Computed values

Calculations on C$_{13}$H$_{12}$Cl$_{2}$N$_{2}$OZn (P$\bar{1}$) with HSE06+D3 yield a volume of 11.4 Å³/atom. When it is measured, the volume is 11.85 Å³/atom (293 K, diffraction). With DFT (PBEsol), we obtain for Lu3FeO6 (Cmc21) a volume of 12.4 Å³/atom. With HSE06 hybrid DFT, we obtain for Ba3Mg2Cu2As4 (P-3m1) (+1% uniaxial strain along [11-20]) a volume of 26.1 Å³/atom. With MS2, we obtain for Mg$_{2}$Cu$_{3}$Ge (P6$_{3}$/mmc) a volume of 14.3 Å³/atom. With PET-OMAD-S (machine-learned potential), we obtain for W5Ta (P4/mmm) (+1% biaxial strain in the (001) plane) a volume of 16.1 Å³/atom. With PET-OMat-S (machine-learned potential), we obtain for Ti$_{2}$Ag$_{3}$ (Cmcm) a volume of 17.3 Å³/atom. With HSE06 hybrid DFT, we obtain for Ni$_{6}$AgAl$_{2}$ (Fmmm) (remark: doubtful: it relaxed to a cell whose proportions differ from the given one's by over 8%) a volume of 11.8 Å³/atom. Calculations on Ag$_{2}$CdSiSe$_{2}$Te$_{2}$ (Fmm2) (+1% biaxial strain parallel to (001)) with DFT (PBEsol) yield a volume of 27.9 Å³/atom.